Computed values

PtNiSi (#119) was studied in PET-OMat-S (machine-learned potential) (remark: doubtful), where its formation energy from the elements equals -0.60 eV atom⁻¹.
Within rev-vdW-DF2, SnZnSe₂ (#187) (remark: doubtful: it includes the strain energy of another functional's geometry) is found to have a formation energy from the elements of -0.37 eV atom⁻¹.
Within SevenNet-l3i5 (machine-learned potential), ZrSi₂O₆ (#5) is found to have a formation energy from the elements of -2.90 eV atom⁻¹.
Within MS2, M'-YTaO₄ (#13) (remark: doubtful: it includes the strain energy of another functional's geometry) is found to have a formation energy from the elements of -3.43 eV atom⁻¹. When it is measured, the formation enthalpy is -2067 kJ/mol (M' monoclinic, powder, 298 K, oxide melt solution calorimetry with literature oxide enthalpies).
Within DFT-LDA, KSbS₂ (#166) is found to have a formation energy from the elements of -0.82 eV atom⁻¹.
ZrTiMoC (#187) was studied in PET-OMat-S (machine-learned potential), where its formation energy from the elements equals -0.25 eV atom⁻¹.
SrBaZr₂O₆ (#121) was studied in GGA-PBE, where its formation energy from the elements equals -3.28 eV atom⁻¹.
Within WC, Pt₂Ni₃Ge₂Si₃ (#156) (remark: doubtful: it includes the strain energy of another functional's geometry) is found to have a formation energy from the elements of -0.12 eV atom⁻¹.
AgIn (R-3m) was studied in revPBE (remark: doubtful: it includes the strain energy of another functional's geometry), where its formation energy from the elements equals 0.05 eV atom⁻¹.
Within MACE-MPA-0 (machine-learned potential), CdZrO₃ (#161) is found to have a formation energy from the elements of -2.55 eV atom⁻¹.
CoW₂Ge₃Si₃ (#107) was studied in optB88-vdW, where its formation energy from the elements equals 0.06 eV atom⁻¹.
Within DFT-LDA, half-Heusler LuPtBi is found to have a formation energy from the elements of -1.01 eV atom⁻¹.
Within RPBE, RbLaTi₂O₆ (#123) is found to have a formation energy from the elements of -3.02 eV atom⁻¹.
RbTlCrF6 (Imma) was studied in PBE+U, where its formation energy from the elements equals -2.74 eV atom⁻¹.
Within PET-MAD-S 1.6 (machine-learned potential), 27R-SiC is found to have a formation energy from the elements of -0.34 eV atom⁻¹. In the lab, SiC (3C, F-43m) shows a formation enthalpy of -62.7 kJ/mol (298 K).
Within PET-OMat-S (machine-learned potential), Mn2PdNi5 (Pmmm) is found to have a formation energy from the elements of -0.12 eV atom⁻¹.
Within AM05, LiCu₃In₂ (#164) is found to have a formation energy from the elements of 0.20 eV atom⁻¹.
FeC₂N₂O₂ (#12) was studied in rev-vdW-DF2, where its formation energy from the elements equals -0.37 eV atom⁻¹.
Within RPBE, LaAsO3 (P21/m) (remark: doubtful: it includes the strain energy of another functional's geometry) is found to have a formation energy from the elements of -2.23 eV atom⁻¹.
wolframite-type GaTaO₄ (#13) was studied in DFT-LDA (remark: doubtful: it includes the strain energy of another functional's geometry), where its formation energy from the elements equals -2.79 eV atom⁻¹.
GeSSe (#5) (ordered C2 structure) was studied in RPBE (remark: doubtful: it includes the strain energy of another functional's geometry), where its formation energy from the elements equals -0.22 eV atom⁻¹.
Fe₅Ir₇B₃ (#51) was studied in GGA-PBE, where its formation energy from the elements equals -0.14 eV atom⁻¹.
Within vdW-DF2, VNbCSi (#160) (remark: doubtful: it includes the strain energy of another functional's geometry) is found to have a formation energy from the elements of -0.21 eV atom⁻¹.
Within DFT-LDA, Li₂ZrTeO₆ (#146) (remark: doubtful: it includes the strain energy of another functional's geometry) is found to have a formation energy from the elements of -2.48 eV atom⁻¹.
MgZn₂O₃ (#36) was studied in DFT-LDA (remark: doubtful: it includes the strain energy of another functional's geometry), where its formation energy from the elements equals -2.08 eV atom⁻¹.
β-quartz GeO₂ was studied in SevenNet-l3i5+D3(BJ) (machine-learned potential), where its formation energy from the elements equals -1.57 eV atom⁻¹. As measured, GeO2 (phase not stated) has a formation enthalpy of -138.7 kcal/mol (crystalline).
A 2D slab of GaTe was studied in GGA-PBE, where its formation energy from the elements equals -0.37 eV atom⁻¹.
LuSbO₄ (#18) was studied in WC (remark: doubtful: it includes the strain energy of another functional's geometry), where its formation energy from the elements equals -2.36 eV atom⁻¹.
SnSi2 (P3m1) was studied in MACE-MPA-0 (machine-learned potential), where its formation energy from the elements equals 0.14 eV atom⁻¹.
BaAlSiH (#156) was studied in GGA-PBE, where its formation energy from the elements equals -0.44 eV atom⁻¹.
CuScNF (P3m1) was studied in PET-MAD-S 1.6 (machine-learned potential), where its formation energy from the elements equals -1.62 eV atom⁻¹.
Within GGA-PBEsol, ordered Ge₂.₅Si₀.₅N₄ (#82) is found to have a formation energy from the elements of -0.28 eV atom⁻¹.